Calculated properties

- BaAl2ZrO6 (space group R32): GGA-PBE calculated direct gap E_g,dir 3.078 eV
- CrNb3S6 (space group P6322), (10-10) plane strained biaxially by +1.5%: BLYP net magnetization 0.30 μ_B/atom [experiment: unstrained CrNb3S6 (hexagonal Nb3CoS6 type, P6322): saturation moment per atom = 0.32 μB (single crystal, 2 K, SQUID magnetometry)]
- Mn3Fe3Sn2 (space group P-6m2), +1% biaxial strain in the (0001) plane, other dimensions held: GGA-PBEsol mean density of states in a window of roughly ±0.2 eV centred on E_F 0.793 states/eV per atom, degree of spin polarisation around E_F 24.26 %, largest atomic spin magnetic moment 1.907 μB, strain energy 2.802 meV atom⁻¹, average in-plane stress (σ_xx + σ_yy)/2 (tensile > 0) 3.418 GPa
- AgAlSeS (space group I212121), -2% biaxial strain in the (001) plane: GGA-PBEsol strain energy 3.623 meV atom⁻¹, average in-plane stress (σ_xx + σ_yy)/2 (tensile > 0) -1.267 GPa
- NiSi (nickel monosilicide) (space group Pmmn): GGA-PBEsol (remark: without LO-TO splitting) ω_max(Γ) 416 cm⁻¹ [experiment: NiSi (Pnma): highest zone-centre phonon = 398 cm⁻¹ (film, Raman scattering at room temperature)]
- Ga2PSb (space group R3m), in the In2PSb lattice: revPBE+D3(BJ) mean density of states in a window of roughly ±0.2 eV centred on E_F 0.083 states/eV per atom
- GaAl2N3 (space group C222): r²SCAN hole effective mass m_h* harmonically averaged over directions 0.639 m_e
- C2NbTa (space group P-6m2), in the TaNbN2 lattice: WC (remark: doubtful) mean density of states in a window of roughly ±0.2 eV centred on E_F 0.245 states/eV per atom